Calculated properties

vdW-DF3-opt1 run on H8As2ClF [F-43m, no. 216] finished: electron effective mass m* = 0.37 m₀
HSE06+D3(BJ) run on Hf2PtS2Se4 [Cm, no. 8], uniaxial strain ∥ [001]: +2% finished: theoretical Eg^dir = 1.664 eV
r2SCAN+rVV10 run on IrSnTe4 [P2/m, no. 10] finished: Debye characteristic temperature from elastic data = 200.9 K
HSE06 hybrid DFT run on scheelite-type LuVO4 finished: theoretical Eg^dir = 4.300 eV; vs measured: LuVO4 (I41/amd): band gap 3.8 eV (single crystal)
DFT-LDA run on Sb3Te4 [R-3m, no. 166] finished: volume per atom = 31.1 Å³/atom
PET-OMat-S (machine-learned potential) run on Au4In3Sn3 [P3m1, no. 156] finished: bulk modulus B = 61 GPa
GLLB-SC run on CaSn2Te3 [P-3m1], +1% biaxial strain in the (0001) plane finished: electron effective mass m* = 0.20 m₀
DFT (PBEsol) run on Pd2CuGa [P4/mmm, no. 123], ε_biax = +1.6% in the (001) plane finished: frequency of the lowest Γ-point optical mode (negative values denote imaginary frequencies) = 104.5 1/cm
rev-vdW-DF2 run on Hf3S2SeTe3 [R3, no. 146] finished: volume per atom = 26.5 Å³/atom
HSE06 hybrid DFT run on SrPb2SnTe3S [Pm, no. 6], uniaxial strain ∥ [100]: +2% finished: maximum first-shell S–neighbour separation r_max = 3.168 angstrom, mean transverse strain ε_trans = -0.615 %
HSE06 hybrid DFT run on TiMo2Si3Ge3 [C2, no. 5], uniaxial strain ∥ [010]: +2.4% finished: theoretical band gap = 0.00 eV
DFT (PBEsol) run on NdVO3 [Pm-3m, no. 221] (remark: doubtful) finished: largest local magnetic moment (spin contribution) = 3.169 μ_B
PET-MAD-S 1.6 (machine-learned potential) run on TiNbWRu3 [P4mm, no. 99] finished: formation energy from the elements = -0.30 eV/atom
r2SCAN meta-GGA run on moganite (SiO2), uniaxial strain ∥ [100]: -3% finished: volume per atom = 12.4 Å³/atom; vs measured: unstrained SiO2 (C2/c): volume 12.67 Å³/atom (298 K, diffraction)
PET-MAD-S 1.6 (machine-learned potential) run on CaInCl6 [Fm-3m, no. 225] finished: formation energy from the elements = -1.52 eV/atom
rVV10 run on C14H26NiO6 [P-1, no. 2] finished: volume per atom = 8.2 Å³/atom; vs measured: volume 8.66 Å³/atom (293 K, diffraction)
r2SCAN+D3(BJ) run on AuAgBr5 [C2/m], +0.8% biaxial strain in the (100) plane finished: density of electronic states g(E) within roughly 0.2 eV on either side of the Fermi level = 0.337 states/eV per atom, strain energy Es = 0.732 meV per atom, mean in-plane stress (negative in compression) = 0.439 GPa
DFT (PBEsol) run on PdCu3Au3In5 [P3m1, no. 156] finished: volume per atom = 19.3 Å³/atom
HSE06+D3(BJ) run on C2H6Mg [P21/c, no. 14] finished: volume per atom = 8.2 Å³/atom
DFT (PBEsol) run on Ti3Si5Ge [C2, no. 5], uniaxial strain ∥ [100]: -1.5% finished: volume per atom = 13.9 Å³/atom
DFT (PBEsol) run on Mg5Ag6Pb [Immm] finished: formation energy from the elements = -0.18 eV/atom
WC run on TaNi7 [Fm-3m, no. 225], uniaxial strain ∥ [110]: +3% finished: density of electronic states g(E) within roughly 0.2 eV on either side of the Fermi level = 1.249 states/eV per atom, spin polarization near EF = -26.02 %, largest local magnetic moment (spin contribution) = 0.370 μ_B
RPA@r2SCAN run on PtPd2Sn [P4/mmm, no. 123] finished: formation energy from the elements = -0.54 eV/atom
OFR2 run on InGa4P2As3 [Imm2, no. 44] finished: directionally averaged hole effective mass (harmonic mean) = 0.333 m₀